Task: estimate the LDA result for a (100) slab of tetragonal CoUP<sub>2</sub> (P4/nmm, tetragonal) (5.5 Å thin film).
Answer: net magnetic moment 0.45 μB/atom

Q: What does rev-vdW-DF2+U give for Y3Zn2Ga (P4/mmm)?
A: The density of states within about 0.4 eV of the Fermi level is 0.818 states/eV per atom.

Task: estimate the r2SCAN result for a (101) slab of tetragonal Zn<sub>2</sub>RuSc<sub>2</sub> (I4/mmm, tetragonal) (12.6 Å thin film).
Answer: work function 3.08 eV

Q: What does LDA give for trigonal Be<sub>2</sub>LiNaAs<sub>2</sub> (P-3m1, trigonal)?
A: The calculated widest gap near the Fermi level is 1.262 eV and the calculated gap between filled and empty levels is 1.262 eV.

Q: What does HSE06 give for the neutral V<sub>C</sub> defect (site 5 of 7) in monoclinic NbHf<sub>5</sub>TiC<sub>7</sub> (Cm, monoclinic) (42-atom cell, μ<sub>i</sub> = μ<sub>i</sub>(pure element)) (remark: doubtful: it includes the strain energy of another functional's geometry)?
A: The formation energy is 1.15 eV.

Q: What does PBEsol give for the (11-20) surface of HgZn2S3 (P3m1) (5.8 Å film)?
A: The ionization energy is 5.89 eV.

Q: What does TM give for the C<sub>Si</sub> defect in scheelite-type ZrSiO<sub>4</sub> (1 in every 4 substituted)?
A: The calculated widest gap near the Fermi level is 3.780 eV and the calculated gap between filled and empty levels is 3.780 eV.
When undoped ZrSiO4 (I41/amd) is measured, the band gap is 7.1 eV (estimate from synchrotron-excited luminescence spectra).

Task: estimate the HSE06 result for trigonal Al<sub>3</sub>InAs<sub>3</sub>Sb (P3m1, trigonal).
Answer: volume 25.8 Å³/atom

Task: estimate the PBEsol result for a (010) slab of SnZn<sub>5</sub>Sc<sub>6</sub> (approximately 7 Å thick, {110} in cubic notation, with zirconium replacing the outermost scandium).
Answer: work function 3.92 eV

Q: What does SevenNet-0 (machine-learned potential) give for monoclinic In<sub>4</sub>BiLa<sub>3</sub>O<sub>12</sub> (Pm, monoclinic)?
A: The volume is 14.4 Å³/atom.

Q: What does r2SCAN+D3(BJ) give for a sheet of In7GaSe8 (Cm) (1 layer)?
A: The hole mass (harmonic mean over directions) is 3.997 m_e.

Q: What does r2SCAN give for a (001) slab of orthorhombic NiBaGe (Cmce, orthorhombic) (11.6 Å thin film)?
A: The work function is 3.87 eV.

Task: estimate the HSE06 result for the Tl<sub>Pb</sub> defect (7-fold site) in monoclinic Pb<sub>2</sub>Mg<sub>2</sub>K<sub>3</sub>Cs (Pm, monoclinic) (25% Tl doping).
Answer: calculated gap between filled and empty levels 0.000 eV

Task: estimate the HSE06 result for CaY2SnN (P4/mmm).
Answer: density of states within about 0.4 eV of the Fermi level 0.344 states/eV per atom

Task: estimate the HSEsol result for Sc substituting for Ti (7-fold site) in Ti5Se4 (I4/m) (1 in 15).
Answer: density of states within about 0.4 eV of the Fermi level 0.560 states/eV per atom

Q: What does r2SCAN+SOC give for the In<sub>Ti</sub> defect (15-fold site) in hexagonal Ti<sub>5</sub>Si<sub>3</sub> (P6<sub>3</sub>/mcm, hexagonal) (1 in every 20 substituted)?
A: The substitution energy is 1.89 eV.

Task: estimate the sX-LDA result for orthorhombic Ba<sub>5</sub>Sb<sub>4</sub> (Cmce, orthorhombic).
Answer: calculated smallest direct gap 0.854 eV

Task: estimate the PBEsol result for a (110) slab of tetragonal Mo<sub>5</sub>Ta<sub>4</sub> (I4/mmm, tetragonal) (13.6 Å thin film).
Answer: work function 4.71 eV

Q: What does PET-OMat-S (machine-learned potential) give for orthorhombic In<sub>12</sub>Ni<sub>3</sub>Co (Amm2, orthorhombic)?
A: The formation energy is -0.05 eV/atom.

Q: What does HSE06 give for a (100) slab of tetragonal PbSr<sub>4</sub>Se<sub>5</sub> (I4/m, tetragonal) (4.9 Å thin film)?
A: The ionization energy is 4.49 eV.

Q: What does HSE06 give for the neutral Ta<sub>Eu</sub> defect in tetragonal Ta<sub>2</sub>EuO<sub>6</sub> (P4/mmm, tetragonal) (36-atom cell, μ<sub>i</sub> = μ<sub>i</sub>(pure element)) (remark: doubtful: it includes the strain energy of another functional's geometry)?
A: The formation energy is 7.15 eV.

Task: estimate the optB86b-vdW result for tetragonal InY<sub>5</sub>Te<sub>4</sub> (I4/m, tetragonal) (remark: doubtful: it includes the strain energy of another functional's geometry).
Answer: formation energy -1.23 eV/atom

Task: estimate the HSE06 result for a (110) slab of tetragonal SnGa<sub>5</sub>Ti<sub>4</sub> (P4/m, tetragonal) (9.0 Å thin film).
Answer: calculated band gap 0.00 eV

Q: What does r2SCAN give for a (010) slab of monoclinic AlWO<sub>4</sub> (P2<sub>1</sub>/c, monoclinic) (9.0 Å thin film)?
A: The work function is 4.78 eV.